- rhombohedral MgTeS₃O₁₂ (R3): r²SCAN computed bandgap energy 3.76 eV
- NaCl-type silver(I) iodide: HSEsol computed bandgap energy 1.56 eV; vs observed: AgI (phase not stated): band gap 2.8 eV (298 K)
- monoclinic KSi₂O₃N (P2₁): HSE06 computed bandgap energy 6.05 eV
- tetragonal mercury fluoride (Hg₃F₂) (I4/mmm): HSE06 computed bandgap energy 0.90 eV
- cubic Sr₃GeO₅ (P4̄3m): HSE06 computed bandgap energy 3.86 eV
- monoclinic NiSr₂PoO₆ (C2/m): r²SCAN+U computed bandgap energy 0.79 eV
- monoclinic lithium nickel hydride (Li₅Ni₂H₁₃) (Cm): r²SCAN computed bandgap energy 1.80 eV
- stibnite antimony sulfide: HSE06 computed bandgap energy 1.83 eV; vs observed: band gap 1.7 eV (orthorhombic stibnite, single crystal, optical absorption)
- Tl3LuO4 (P3m1): HSE06+D3 computed bandgap energy 1.44 eV
- rhombohedral calcium bismuth sulfide (CaBi₂S₄) (R3̄m): HSE06+D3 computed bandgap energy 1.78 eV
- orthorhombic Na-Ba-Cd-Bi compound NaBa₂Cd₂Bi₄ (Cmce): r²SCAN+rVV10 computed bandgap energy 0.00 eV
- Cs2CaScI6 (P-6m2): HSE06 computed bandgap energy 1.26 eV
- orthorhombic KHSO₄ (potassium hydrogen sulfate) (Pna2₁): DD-r²SCANH computed bandgap energy 10.78 eV
- rhombohedral ruthenium niobium telluride (Ru₃Nb₃Te₈) (R3): r²SCAN+rVV10 computed bandgap energy 0.00 eV
- orthorhombic CdNa₂SiS₄ (Pmn2₁): HSE06 computed bandgap energy 3.21 eV
- hexagonal tantalum iridium boride (Ta₂IrB₆) (P6̄m2): PBE computed bandgap energy 0.00 eV
- tetragonal KBrF₄ (potassium tetrafluorobromate(III)) (I4/mcm): HSE06 computed bandgap energy 5.11 eV
- C4H2S4 (P1): HSE06 computed bandgap energy 1.38 eV
- cubic BZO (Pm3̄m): DD-r²SCANH with spin-orbit coupling computed bandgap energy 5.60 eV; vs observed: band gap 5.1 eV (powder, UV-vis diffuse reflectance)
- orthorhombic ytterbium nickel silicide (YbNiSi₂) (Cmcm): r²SCAN computed bandgap energy 0.00 eV
- antifluorite potassium selenide: HSE06 computed bandgap energy 3.06 eV
- K2Cu2GeS4 (C222): HSE06 computed bandgap energy 2.45 eV; vs observed: K2Cu2GeS4 (monoclinic): band gap 2.3 eV (single crystal)
- rhombohedral vanadium technetium fluoride (VTcF₆) (R3̄): HSE06 computed bandgap energy 1.77 eV
- cubic RbClO₄He (F4̄3m): DD-r²SCANH with spin-orbit coupling computed bandgap energy 11.60 eV
- rhombohedral cesium rubidium tin oxide (CsRbSn₂O₃) (R3̄m): HSE06 computed bandgap energy 1.69 eV
- SmCuS2 (P21/c): r²SCAN+rVV10 (remark: 4f levels left out) computed bandgap energy 1.39 eV
- Rb2Hg3S4 (Ibam): r²SCAN+rVV10 computed bandgap energy 2.10 eV
- trigonal manganese nickel phosphide (MnNi₂P₂) (P3̄m1): r²SCAN+rVV10 computed bandgap energy 0.00 eV
- rhombohedral Mo₃Te₃I (R3̄): r²SCAN computed bandgap energy 0.00 eV; vs observed: band gap 0 eV (a metal, no gap)
- tetragonal Fe₂Na₂OSe₂ (I4/mmm): HSE06 computed bandgap energy 2.54 eV
- rhombohedral Mg-In compound MgIn (R3̄m): r²SCAN computed bandgap energy 0.00 eV
- tetragonal HfGeO₄ (hafnium germanate) (I4₁/a), start: r²SCAN: GW (G0W0 from r²SCAN) computed bandgap energy 6.79 eV